Calculated properties

Crystal; Symmetry; System; Theory; Remark; Result; experiment
In3AsTe3; I-43m; -; r2SCAN+rVV10; -; ΔHf -0.4 eV atom⁻¹; -
In4GaSbAs4; I-4, tetragonal; (100) slab; r2SCAN; -; surface energy 0.7 J/m2; -
Li9Co8Al19; P-31m; interstitial H; r2SCAN; -; "binding energy Eb of one inserted H atom -0.20 eV; volume occupied by a single inserted H atom 3.6 Å^3; change in total magnetization of the cell upon insertion of one H atom 0.00 μB"; -
Li2MgPd2; P-3m1, trigonal; -; r2SCAN; -; mean atomic volume 18 Å3/atom; -
Ta3Ru8Sn5; P4/mmm, tetragonal; neutral missing Ru atom (v_Ru); r2SCAN; -; vacancy-induced change in total magnetic moment 2.43 μB; -
KAlSe2; I4/mcm; -; r2SCAN; -; mean atomic volume 26 Å3/atom; -
ScCoGe; I4/mmm, tetragonal; -; r2SCAN; another defect is cheaper; E_form of the lowest-energy stoichiometric antisite pair 2.64 eV; -
Ca4Al2As2Se3; R-3m; neutral Se vacancy; r2SCAN; -; vacancy-induced change in total magnetic moment 0.00 μB; -
Mn3(PO4)2; P2_1/c, monoclinic; (100) slab; r2SCAN+U; -; valence band maximum below the vacuum level 6.7 eV; -
Ba3FeW2O12; C2/c; -; r2SCAN+U; -; "ρ 5.76 g/cm^3; energy relative to the most stable decomposition products 62 meV/atom"; -
CdPd7BrF15; R3, rhombohedral; (01-12) slab; r2SCAN; may be polar; surface energy 0.6 J/m2; -
GaSn2Sb; I-42d; -; r2SCAN+rVV10; -; mean atomic volume 32 Å3/atom; -
BiSbO3; P21/c; -; HSE06; -; "theoretical smallest direct band-gap energy Eg,dir 3.61 eV; theoretical band gap including spin-orbit coupling 3.16 eV"; -
Cs12Ag5BiCuTa5Te20Se4; F222, orthorhombic; -; r2SCAN+rVV10; -; magnetic moment per atom 0.0 μB/atom; -
Co2AlB2; I41/amd; -; r2SCAN; -; ΔHf -0.2 eV atom⁻¹; -
Ba5Ag2As2S; C2/m; -; HSE06; -; "theoretical smallest direct band-gap energy Eg,dir 1.44 eV; theoretical band gap including spin-orbit coupling 1.11 eV"; -
InV2O5; Cmcm, orthorhombic; -; r2SCAN; the magnetic order is undecided; magnetic moment per atom 0.4 μB/atom; -
KSnP; R3m, rhombohedral; -; HSE06+D3; -; theoretical band-gap energy 1.5 eV; -
PuCl5; C2/c, monoclinic; (110) slab; the study of adsorption in HSE06 (starting from r2SCAN+rVV10's structures); -; energy of adsorption of CO from the Heyd–Scuseria–Ernzerhof (HSE06) functional 0.00 eV; -
CoCrCl6; R3; -; r2SCAN+U+rVV10; -; "site magnetic moment (max.) 2.71 μB; magnetic polarization J 0.21 T; energetic preference for ferromagnetism over the lowest-lying alternative ordering 1 meV per magnetic atom"; -
Ag4PbMg2SnS8; P-4, tetragonal; (110) slab; r2SCAN+rVV10; -; surface energy 0.6 J/m2; -
YCr4Ga8; I4/mmm; -; r2SCAN; -; mean atomic volume 16 Å3/atom; -
GaO; Pbca, orthorhombic; -; HSE06; -; theoretical band-gap energy 2.9 eV; -
α-AgVO3; C2/c; -; r2SCAN; -; mean atomic volume 14 Å3/atom; volume 14.08 Å³/atom (diffraction)